DFT results

| Compound | Space group | Case | Functional | Remark | Result | measured |
|---|---|---|---|---|---|---|
| tetragonal Ti3Ru2Cu | P4/mmm | uniaxial [001] strain of +2.4%, laterally clamped | r²SCAN | - | average nearest-neighbor distance ⟨d_NN⟩ 2.668 Å; d_min(Ti–first shell) 2.659 Å; largest Ti–ligand distance in the first coordination shell 2.694 Å | - |
| cubic KIn6 | Pm-3m | - | r²SCAN | - | E_form 0.10 eV per atom | - |
| rhombohedral Co3CuAl3 | R3m | - | EAM (force field) | doubtful: it relaxed to a cell whose proportions differ from the given one's by over 8% | minimum optical phonon frequency ω_min at the Γ point (imaginary modes negative) 47.17 cm^-1 | - |
| Lu2ScAlO6 | C2/m | -1.5% uniaxial strain along [010] | HSE06 | - | effective mass of electrons 0.55 m_e | - |
| CoNiS3 | R-3 | - | r²SCAN | - | E_form -0.42 eV per atom | - |
| tetragonal dichromium nitride | P4_2/mnm | - | PBEsol | - | DOS within ~0.2 eV of E_F 1.192 states/eV per atom | - |
| tetragonal ordered In0.75Ga0.25Sb | I-42m | - | HSE06 | doubtful: it includes the strain energy of another functional's geometry | energy relative to the ordered P-4m2 structure -4.684 meV per atom | - |
| BaFeSO6 | P312 | - | mBEEF | - | net magnetization 0.22 μB per atom | - |
| tetragonal MgPtGa | I4mm | - | SCAN+rVV10 | - | atomic volume 15.2 Å3/atom | - |
| orthorhombic WAlO4 | Imm2 | - | PET-MAD-S 1.6 (machine-learned potential) | - | atomic volume 10.1 Å3/atom | WAlO4 (C2/m): volume 9.78 Å³/atom (diffraction) |
| monoclinic PdPtB | P2/m | - | vdW-DF-cx | - | DOS within ~0.4 eV of E_F 0.270 states/eV per atom | - |
| trigonal ZrSn2Se6 | P-31m | - | SCAN | doubtful: it includes the strain energy of another functional's geometry | E_form -0.67 eV per atom | - |
| rhombohedral Rb3VSeTe3 | R3m | keeping the Rb3NbSeTe3 lattice | LDA | - | m_h* (harmonic average over directions) 0.691 m_e | - |
| Ti2V2C3 | R3m | - | MACE-MPA-0 (machine-learned potential) | without LO-TO splitting | highest phonon wavenumber at q = 0 (without LO–TO splitting) 650 cm^-1 | - |
| trigonal TeAsBr | P3m1 | - | rev-vdW-DF2 | - | m_h* (harmonic average over directions) 0.582 m_e; shear modulus (VRH average) 17.66 GPa; modulus of elasticity (Hill average) 44.04 GPa; single-crystal elastic constant C11 72.87 GPa; single-crystal elastic constant C12 18.26 GPa | - |
| orthorhombic TiZr2N | Immm | - | PBEsol+DMFT | - | largest local d moment surviving at long times in the paramagnet 0.136 Bohr magnetons; max. d-shell μ_inst 1.551 Bohr magnetons; ratio of the quasiparticle effective mass to the band mass 1.084 | - |